Calculated properties

Compound & Symmetry & Case & Theory & Remark & Mean atomic volume [Å³ per atom] & observed \\
\hline
GaCu$_{3}$ & Fm$\bar{3}$m, cubic & - & WC & - & 12.2 & - \\
Al$_{2}$InB$_{2}$Sb$_{4}$As & Imm2, orthorhombic & - & r2SCAN meta-GGA & - & 24.3 & - \\
chalcopyrite CuInS2 & I-42d & at 1.5 GPa & HSE06 hybrid DFT & - & 21.0 & CuInS2 (I-42d) at ambient pressure: volume = 21.20 Å³/atom (diffraction) \\
LuRbO$_{2}$ & R$\bar{3}$m, rhombohedral & - & optB88-vdW & - & 16.4 & volume = 15.98 Å³/atom (diffraction) \\
NiCo$_{3}$Ta$_{4}$ & Amm2, orthorhombic & - & PET-OMat-S (machine-learned potential) & - & 14.4 & - \\
scheelite-type VYO$_{4}$ & - & -3% axial strain in the [001] direction & DFT (PBEsol) & - & 11.4 & unstrained VYO4 (I41/amd): volume = 13.28 Å³/atom (diffraction) \\
NiCo$_{2}$Ir$_{12}$ & I4/m, tetragonal & - & DFT (PBEsol) & - & 13.4 & - \\
C6H6N4O2 & P-1 & +2% biaxial strain in the (100) plane & SevenNet-0+D3(BJ) (machine-learned potential) & - & 9.6 & unstrained C6H6N4O2 (P-1): volume = 9.31 Å³/atom (153 K, diffraction) \\
Hf2WS4Se2 & Cm & - & rev-vdW-DF2 & - & 21.1 & - \\
MoNb$_{2}$Se$_{4}$Te$_{2}$ & P3m1, trigonal & -0.5% axial strain in the [1$\bar{1}$00] direction & rev-vdW-DF2 & - & 23.8 & - \\
SnInTe$_{2}$ & P4/mmm, tetragonal & - & r2SCAN meta-GGA & - & 31.3 & - \\
PdPt2Al & P4/mmm & - & DFT (PBEsol) & - & 14.4 & - \\
PtFeHf$_{2}$Sb$_{2}$ & I$\bar{4}$2d, tetragonal & - & r2SCAN meta-GGA & - & 19.9 & - \\
Hf2ZrVN4 & Pmmm & at 9 GPa & r2SCAN meta-GGA & - & 10.9 & - \\
PdSe & P6$_{3}$mc, hexagonal & - & vdW-DF2 & - & 26.0 & PdSe (P42/mbc): volume = 19.50 Å³/atom (153 K, diffraction) \\
ordered GaSc$_{0.5}$Al$_{1.5}$N$_{2}$P & Cm, monoclinic & (001)-plane biaxial strain: +1% & DFT (PBEsol) & - & 14.5 & - \\
Ti$_{7}$C$_{2}$N$_{5}$ & C2/m, monoclinic & 4 GPa & r2SCAN meta-GGA & - & 9.6 & - \\
AlLaF$_{6}$ & Fm$\bar{3}$m, cubic & +2% axial strain in the [110] direction & r2SCAN meta-GGA & - & 17.8 & - \\
Ta$_{2}$HgO$_{6}$ & P4$_{2}$/mnm, tetragonal & (001)-plane biaxial strain: -3% & r2SCAN meta-GGA & - & 12.5 & - \\
InCsCl$_{3}$ & Pm$\bar{3}$m, cubic & - & MACE-MPA-0 (machine-learned potential) & - & 33.0 & - \\
GaRhLi$_{2}$ & F$\bar{4}$3m, cubic & (001)-plane biaxial strain: +2.4% & HSE06 hybrid DFT & - & 13.3 & unstrained GaRhLi2 (F-43m): volume = 13.72 Å³/atom (diffraction) \\
Sr₂CaPBi & No. 123 & - & DFT-LDA & - & 33.6 & - \\
Li$_{2}$BaGeSSe$_{3}$ & P1, triclinic & - & HSE06 hybrid DFT & - & 24.9 & - \\
PbPd$_{7}$ & Fm$\bar{3}$m, cubic & - & PET-OMat-S (machine-learned potential) & - & 16.3 & - \\
NaZnSb & P4/nmm & - & r2SCAN meta-GGA & - & 24.2 & volume = 24.61 Å³/atom (diffraction) \\
Al$_{3}$Pu & R$\bar{3}$m, rhombohedral & +3.6% axial strain in the [11$\bar{2}$0] direction & DFT (PBEsol) & not the ground state & 19.0 & - \\
HfZr3P4 & P-3m1 & P-3m1 order with 20% unlike pairs & PET-OMAD-S (machine-learned potential) & - & 18.0 & - \\
AuAgI$_{4}$ & C2/m, monoclinic & - & rev-vdW-DF2 & - & 37.7 & - \\
VRhCoIr & Pmmm & -1.6% biaxial strain in the (001) plane & PET-OMat-S (machine-learned potential) & - & 12.7 & - \\
Mg3AlSn4 & Pmmm & - & PET-MAD-S 1.6 (machine-learned potential) & - & 22.8 & - \\
HgInLaS₃ & Cmcm, orthorhombic & +0.5% [100] uniaxial strain & PET-OMAD-S+D3(BJ) (machine-learned potential) & - & 25.3 & - \\
SnNb$_{2}$Pb$_{3}$O$_{9}$ & P$\bar{3}$m1, trigonal & - & r2SCAN meta-GGA & - & 13.5 & - \\